HSE06 gives K2LiGaF6 (Fm-3m) a calculated minimum direct energy gap of 9.03 eV.

r2SCANh gives Cu2S2SeSn (Cmc21) a calculated minimum direct energy gap of 0.59 eV, a density of 5.12 g cm⁻³ and a decomposition energy (negative if stable) of 9 meV atom⁻¹.

r2SCANh predicts that K2W2O7 (potassium ditungstate) (P21/c) has a calculated minimum direct energy gap of 4.32 eV, a density of 5.81 g cm⁻³ and a decomposition energy (negative if stable) of -21 meV atom⁻¹.

HSE06 predicts that chalcopyrite silver aluminum selenide has a calculated minimum direct energy gap of 2.31 eV and a calculated Eg (with SOC) of 2.26 eV. In the lab, it shows a band gap of 2.55 eV and a band gap of 2.55 eV (chalcopyrite).

HSE06 predicts that Ga2O5Zn2 (Cmcm) has a calculated minimum direct energy gap of 2.84 eV and a calculated Eg (with SOC) of 2.84 eV.

r2SCANh gives CaTa2O6 (calcium metatantalate) (Pnma) a calculated minimum direct energy gap of 4.95 eV, a calculated Eg (with SOC) of 4.93 eV, a density of 7.44 g cm⁻³ and a decomposition energy (negative if stable) of -28 meV atom⁻¹. Experiment gives CaTa2O6 (phase not stated) a band gap of 4.0 eV.

HSE06 gives AlCuHg2Te4 (I-42m) a calculated minimum direct energy gap of 0.98 eV and a calculated Eg (with SOC) of 0.71 eV.

r2SCANh gives MgInGaO4 (R3m) a calculated minimum direct energy gap of 3.80 eV, a calculated Eg (with SOC) of 3.65 eV, a density of 5.63 g cm⁻³ and a decomposition energy (negative if stable) of 32 meV atom⁻¹.

HSE06 predicts that Cd2GeS4 (I-42m) has a calculated minimum direct energy gap of 3.27 eV.

HSE06 gives Ag6Br8Hg (Fm-3m) a calculated minimum direct energy gap of 1.96 eV.

HSE06 predicts that Sr4FeO6 (R-3c) has a calculated minimum direct energy gap of 2.84 eV.

HSE06 predicts that BaAu2GeS4 (I222) has a calculated minimum direct energy gap of 1.70 eV.